Crystal & Symmetry & System & Functional & Remark & Result & expt. \\
\hline
LaBr$_{2}$ & P6$_{3}$/mmc, hexagonal & - & DFT-PBE & - & max. atomic moment 0.36 Bohr magnetons; magnetisation μ$_{0M}$ 0.10 T; energy of the lowest non-ferromagnetic order relative to the ferromagnetic state 0.0 meV per magnetic atom & - \\
Ca2RuH4 & P42/mnm & - & r²SCANh & - & net magnetization 0.0 μB/atom & - \\
TiCrLiO$_{4}$ & P4$_{1}$22, tetragonal & - & r²SCAN+U & - & E$_{form}$ -2.8 eV atom⁻¹ & - \\
HfLi$_{2}$I$_{6}$ & C2, monoclinic & - & r²SCAN+rVV10 & - & ρ$_{calc}$ 5.11 g cm⁻³; E$_{coh}$ 3.24 eV atom⁻¹ & - \\
Nb$_{3}$C$_{7}$ & Pmmm, orthorhombic & - & DFT-PBE & - & ρ$_{calc}$ 4.54 g cm⁻³; signed distance to the hull of all other phases (positive above) 260 meV/atom; E$_{coh}$ 7.68 eV atom⁻¹; density of states at the Fermi level 0.29 per eV per atom & - \\
HgAl2S4 & I-4 & start: r²SCAN & GW (G₀W₀@r²SCAN) & - & calculated energy gap 3.7 eV & - \\
Al$_{2}$AuLu & Cmcm, orthorhombic & - & DFT-r2SCAN & - & ρ$_{calc}$ 9.51 g cm⁻³; signed distance to the hull of all other phases (positive above) 11 meV/atom; E$_{coh}$ 4.42 eV atom⁻¹; density of states at the Fermi level 0.26 per eV per atom & - \\
Bi$_{2}$SiO$_{5}$ & Aem2, orthorhombic & without spin polarization & DFT-r2SCAN & - & E$_{form}$ -2.0 eV atom⁻¹ & - \\
double perovskite YbSr$_{2}$SbO$_{6}$ & - & - & DFT-r2SCAN & - & net magnetization 0.1 μB/atom & - \\
hcp Y & P6$_{3}$/mmc, hexagonal & without spin polarization & DFT-r2SCAN & - & mean atomic volume 33 Å³/atom & Y (P63/mmc): volume 33.18 Å³/atom (diffraction) \\
AgKP$_{2}$ & C2/m, monoclinic & - & the learned potential PET-MAD, at its own relaxed structure and not DFT's & - & volume after relaxation with a machine-learning potential only 25.73 Å³/atom; formation energy after relaxation with a machine-learned potential only -0.221 eV atom⁻¹; energy above hull (E$_{hull}$) from relaxation with only a machine learning interatomic potential 178 meV/atom & - \\
TlVO3 & Pbcm & - & r²SCAN+rVV10 & - & E$_{form}$ -2.1 eV atom⁻¹ & - \\
Cu$_{2}$HfP$_{2}$ & P$\bar{3}$m1, trigonal & - & DFT-r2SCAN & - & K$_{0}$ 141 GPa & - \\
NaLi2TaTe4 & P-42m & - & G0W0 with the Bethe-Salpeter equation (from r²SCAN) & - & lowest direct exciton energy (G0W0+BSE) 2.46 eV; E$_{b}$ (lowest singlet exciton, G0W0 QP levels) 1.16 eV & - \\
AuCsC$_{2}$ & P4/mmm, tetragonal & - & r²SCAN+rVV10 & - & mean atomic volume 29 Å³/atom & - \\
TiEuN$_{2}$ & Fd$\bar{3}$m, cubic & - & DFT-r2SCAN & - & mean atomic volume 12 Å³/atom & - \\
HgI2 & Pa-3 & - & DFT-HSE06 & - & calculated smallest direct gap 2.78 eV & HgI2 (P42/nmc): band gap 2.13 eV (300 K) \\
Na6BeO4 & P63mc & - & DFT-r2SCAN & - & mean atomic volume 12 Å³/atom & - \\
NaHS & P3112 & - & DFT-r2SCAN & - & mean atomic volume 19 Å³/atom & - \\
PtCaLiSb & F$\bar{4}$3m, cubic & - & DFT-PBE & - & ρ$_{calc}$ 7.24 g cm⁻³; E$_{coh}$ 3.48 eV atom⁻¹; density of states at the Fermi level 0.47 per eV per atom & - \\
MgLi$_{2}$SiO$_{4}$ & Pmn2$_{1}$, orthorhombic & - & DFT-r2SCAN & - & ε$_{elec}$ from r2SCAN 2.60 & - \\
BeCaC$_{2}$ & Amm2, orthorhombic & - & DFT-r2SCAN & - & E$_{form}$ 0.0 eV atom⁻¹ & - \\
cubic HfPbO$_{3}$ & - & - & DFT-HSE06 & - & calculated smallest direct gap 3.50 eV & HfPbO3 (perovskite, Pbam): band gap 3.4 eV (optical measurement) \\
MoMn$_{2}$Na$_{2}$N$_{4}$ & I$\bar{4}$2m, tetragonal & - & DFT-r2SCAN & - & maximum altermagnetic spin splitting 0.75 eV; average altermagnetic spin splitting 0.289 eV; E(lowest non-altermagnetic order) − E(lowest altermagnetic order) 0.9 meV per magnetic atom & - \\
GaAu$_{2}$LaGe & I4mm, tetragonal & - & DFT-r2SCAN & - & modulus of rigidity (G) 38 GPa; modulus of elasticity in tension 101 GPa & - \\
DyLiS$_{2}$ & P6$_{3}$/mmc, hexagonal & - & vdW-DF3-opt2 & 4f moments left out & net magnetization 0.0 μB/atom & - \\
LaSbOSe$_{2}$ & P2$_{1}$/m, monoclinic & - & DFT-r2SCAN & - & mean atomic volume 25 Å³/atom & - \\
SnGaBaH & P3m1, trigonal & - & DFT-PBE & - & net magnetization 0.0 μB/atom & - \\
Ta$_{2}$ZrB$_{6}$ & P6$_{3}$/mmc, hexagonal & - & DFT-r2SCAN & - & mean atomic volume 9 Å³/atom & - \\
Mn6Au2Sn & P4/mmm & - & DFT-r2SCAN & - & ρ$_{calc}$ 9.38 g cm⁻³; signed distance to the hull of all other phases (positive above) 62 meV/atom; E$_{coh}$ 3.46 eV atom⁻¹; density of states at the Fermi level 0.37 per eV per atom & - \\
NaRbO & P4/nmm, tetragonal & - & DFT-PBEsol & - & mean atomic volume 18 Å³/atom & - \\
GaO & Imm2, orthorhombic & - & DFT-r2SCAN & - & net magnetization 0.0 μB/atom & - \\